{"compound": "A15 Cr3Ga", "method": "DFT-LDA", "volume per atom [Å3/atom]": 11.3, "experiment": "volume = 12.58 Å³/atom (diffraction)"}
{"compound": "Zr2Ag", "space_group": "I4/mmm, no. 139", "method": "DFT-LDA", "volume per atom [Å3/atom]": 19.9, "experiment": "volume = 21.08 Å³/atom (diffraction)"}